Q: What does PBE+D3 give for Cu substituting for Mg in diopside (CaMgSi2O6) (space group C2/c) (1 in 4) (remark: doubtful)?
A: The calculated largest gap near EF is 2.024 eV.

Task: estimate the HSE06@PBE result for a neutral niobium antisite on the bismuth site in BiNbLi2O6 (space group R3) (40-atom cell).
Answer: calculated largest gap near EF 3.251 eV and calculated HOMO-LUMO gap 3.251 eV

Q: What does PBE give for a neutral Al vacancy (next to 3 N and 1 P) in Al3NP2 (space group P3m1) (24-atom cell) (remark: doubtful: the moment doesn't fit the electron count, so bands are partly filled on this k-mesh)?
A: The calculated largest gap near EF is 0.876 eV and the calculated HOMO-LUMO gap is 0.000 eV.

Task: estimate the HSE06 result for a neutral O vacancy in Si2N2O (space group Cmc21) (40-atom cell).
Answer: calculated largest gap near EF 5.696 eV and calculated HOMO-LUMO gap 5.696 eV

Q: What does HSEsol give for a neutral tellurium antisite on the sulfur site (site 2 of 2) in Pb4S2SeTe (space group R3m) (32-atom cell)?
A: The calculated largest gap near EF is 0.809 eV and the calculated HOMO-LUMO gap is 0.809 eV.

Task: estimate the PBEsol result for a neutral Cd-on-As antisite in Cd2AsI (space group R3m) (28-atom cell).
Answer: calculated largest gap near EF 0.587 eV and calculated HOMO-LUMO gap 0.000 eV

Q: What does HSE06@PBE give for aluminum-site gallium (site 1 of 3) in AlInPAs (space group P3m1) (1 in 9)?
A: The calculated largest gap near EF is 1.406 eV and the calculated HOMO-LUMO gap is 1.406 eV.

Q: What does HSE06@PBE give for the neutral germanium vacancy in Ge3Si3N8 (space group P-6) (42-atom cell)?
A: The calculated largest gap near EF is 2.440 eV, the calculated HOMO-LUMO gap is 0.965 eV, the total spin moment ms of the cell is 3.998 μB and the largest atomic spin magnetic moment is 0.344 μB.

Task: estimate the LDA (VWN) result for HgAl2S4 (space group Fd-3m).
Answer: calculated largest gap near EF 1.118 eV and calculated HOMO-LUMO gap 1.118 eV

Q: What does HSE06 give for MoWSe2S2 (space group P3m1)?
A: The calculated largest gap near EF is 1.163 eV and the calculated HOMO-LUMO gap is 1.163 eV.
Measurements on MoWSe2S2 (alloy, P63/mmc) find an optical gap of 1.74 eV (nanostructure, UV-Vis absorbance).

Q: What does HSE06 give for the neutral gallium vacancy (next to 3 As and 1 P) in AlGa3P3As (space group P3m1) (32-atom cell)?
A: The calculated largest gap near EF is 1.365 eV and the calculated HOMO-LUMO gap is 0.000 eV.

Task: estimate the PW91 result for the neutral potassium vacancy in K3CsIBr3 (space group Pm-3m) (32-atom cell).
Answer: calculated largest gap near EF 4.260 eV and calculated HOMO-LUMO gap 0.000 eV